DFT results

Formula, Space group, System, Theory, Remark, Result, experiment
CaMnGe2O6, C2/c, -, PBE+U, -, largest on-site spin moment 4.620 μ_B, "ordered moment 4.17 μB (for Mn, 2 K, neutron powder diffraction)"
hafnium zirconium oxide Hf3ZrO8, P1, under +4.5% shear between [010] and [001], DFT (PBEsol), -, electron effective mass m* 1.39 m_e, -
scandium tantalum oxide ScTaO4, P-4m2, -, SevenNet-l3i5+D3(BJ) (machine-learned potential), -, lowest optical phonon frequency at Γ (imaginary shown as negative) -137.2 cm⁻¹, -
Ba2Mn2Sb3Bi, Immm, -1.5% biaxial strain in the (001) plane, DFT (PBE), -, lattice parameter along the a axis 4.421 Å; unit cell dimension b 4.492 Å; length of lattice vector c 24.80 Å; theoretical density 6.464 g cm⁻³; average nearest-neighbour interatomic distance 3.055 Å; shortest Sb–neighbor distance in the first coordination shell 2.730 Å, -
hafnium tantalum niobium nitride HfTa2Nb2N5, I4mm, +1.5% equibiaxial strain in (001), DFT (PBE), -, volume 11 Å³/atom, -
vanadium chloride VCl3, -, "ultrathin sheet, +3% equibiaxial in-plane strain", DFT (PBEsol), -, density of electronic states g(E) within roughly 0.2 eV on either side of the Fermi level 1.033 states/eV per atom; spin polarization near EF 100 %; largest on-site spin moment 1.812 μ_B; strain energy per atom 4.108 meV per atom; mean in-plane 2D stress (positive = tensile) 0.503 N/m, -
MgGeZnO3, P3m1, -, MACE-MPA-0 (machine-learned potential), without LO-TO splitting, ω_max(Γ) 555 cm⁻¹, -
tetragonal KHF2, -, [110] axis strained uniaxially by -0.75%, DFT (PBEsol), -, lowest optical phonon frequency at Γ (imaginary shown as negative) 100.9 cm⁻¹; average ε∞ 1.942; long-wavelength index of refraction (isotropic average) 1.393, "unstrained KHF2 (I4/mcm): refractive index 1.327 (at 589 nm, least principal value)"
barium strontium iridium oxide BaSrIrO4, I4mm, -, SevenNet-0 (machine-learned potential), -, E_form -1.9 eV/atom, -
MgZn2O3, Cmc21, Cmc21 order with 44% unlike pairs, PBE+D3(BJ), doubtful: it includes the strain energy of another functional's geometry, "E − E(Cmc21 order, 33% unlike pairs) -1.376 meV per atom", -
In4AlP2Sb3, Imm2, -, MACE-MPA-0 (machine-learned potential), -, volume 30 Å³/atom, -
B2 VRu, -, -, DFT (PBE), without LO-TO splitting, ω_max(Γ) 73 cm⁻¹, -